[DFT (PBE)] AgAlSeS (I2_12_12_1): electron effective mass = 0.17 m_e
[revPBE] TiMoN2 (P-3m1) (remark: doubtful: the k-mesh, or the interpolation on it, may be too coarse): density of electronic states g(E) within roughly 0.2 eV on either side of the Fermi level = 0.275 states/eV per atom
[PW91] GeSi5N8 (I-4) (remark: doubtful): directionally averaged hole effective mass (harmonic mean) = 1.335 m_e
[GFN1-xTB (tight binding)] ordered MoS0.25Se1.75 (Cm) (remark: doubtful: it relaxed to a cell whose proportions differ from the given one's by over 8%): directionally averaged hole effective mass (harmonic mean) = 1.246 m_e
[r2SCAN+rVV10] InAl2 (I4/mmm), at 4 gigapascals (remark: doubtful): average Fermi velocity = 12.31 10⁵ m/s
[DFT-LDA] WTi3O8 (C2/m), biaxially strained by +1% in the (001) plane (remark: doubtful): energy relative to the unstrained structure = 1.777 meV atom⁻¹, average in-plane stress (tensile positive) = 2.821 GPa
[DFT-LDA] Mn6GaSn (P-6m2), without spin polarization: density of electronic states g(E) within roughly 0.2 eV on either side of the Fermi level = 2.208 states/eV per atom
[PET-OMat-S (machine-learned potential)] tetragonal Zn3P2, biaxially strained by +1.5% in the (100) plane: average volume per atom = 19.2 Å³ per atom [expt.: unstrained Zn3P2 (P42/nmc): volume = 18.59 Å³/atom (diffraction)]